Simulation summary

According to DFT (r2SCAN), LiH3Si2O6 [Fdd2, #43] has an ε_s of 5.6.

At the DFT-PBEsol level, Al2TeSe4 [I4/m] shows an ε_s of 16.9.

According to DFT-PBEsol, Cs2I3BrF2 [I4mm, #107] has an ε_s of 9.9.

According to DFT-PBEsol, Sr5N2S2 [C2/m, #12] (remark: doubtful) has an ε_s of 17.5.

According to GAM, Cu2Al2SeTe3 [C2, #5] (remark: doubtful) has an ε_s of 11.8.

At the DFT-PBEsol level, YLuF6 [Fm-3m, #225] shows an ε_s of 6.3.

At the DFT-PBEsol level, K4H3F [I4/mmm, #139] shows an ε_s of 7.6.

According to DFT-PBEsol, Sr2ZrPbO6 [R3, #146] has an ε_s of 37.5.

According to DFT-PBEsol, La4Al3GaO12 [P-1, #2] has an ε_s of 27.6.

According to DFT-PBEsol, FrK2NbO4 [I-42m, #121] has an ε_s of 11.4.

According to DFT (r2SCAN), AcOCl (actinium oxychloride) [P4/nmm, #129] has an ε_s of 13.2.

According to DFT-PBEsol, TeSeO4 [C222_1, #20] has an ε_s of 48.3.

According to DFT-PBEsol, K2MgZrS4 [P2/m, #10] (remark: doubtful) has an ε_s of 22.2.

At the DFT-PBEsol level, Zr4Rh4Sb3As [P-43m, #215] (remark: doubtful) shows an ε_s of 22.8.

At the r2SCAN+D3(BJ)-ATM level, SrGa2O4 (strontium gallate) [Fd-3m, #227] shows an ε_s of 12.1. As measured, SrGa2O4 (P21/c) has a static permittivity of 9.2 (ceramic, microwave frequency, sintered at 1275 C).

According to DFT-PBEsol, MgCu2SiS2TeSe [Cm, #8] (remark: doubtful) has an ε_s of 11.0.

According to DFT-PBEsol, MgCdZn4O6 [C2/m, #12] (remark: doubtful) has an ε_s of 33.9.

According to DFT-PBEsol, Li3As (lithium arsenide) [Immm, #71] has an ε_s of 20.3.

According to DFT-PBEsol, Zr4Au4AlGa3 [P-43m] (remark: doubtful) has an ε_s of 25.3.

At the DFT (r2SCAN) level, NaTaO3 (sodium tantalate) [R3c, #161] shows an ε_s of 90.8. When NaTaO3 (Pnma) is measured, the static permittivity is 113.8 (polycrystal, microwave measurement at 3.52 GHz).

At the DFT-PBEsol level, CsTaAs2O8 [C2/m, #12] shows an ε_s of 10.5.

At the DFT-PBEsol level, In2Al3GaP4As2 [C2, #5] (remark: doubtful) shows an ε_s of 12.6.

According to DFT-PBEsol, MgZn3Se2TeS [Cm, #8] (remark: doubtful) has an ε_s of 9.9.

At the DFT-PBEsol level, Sc5As3Se3 [Pmm2, #25] (remark: doubtful) shows an ε_s of 11.0.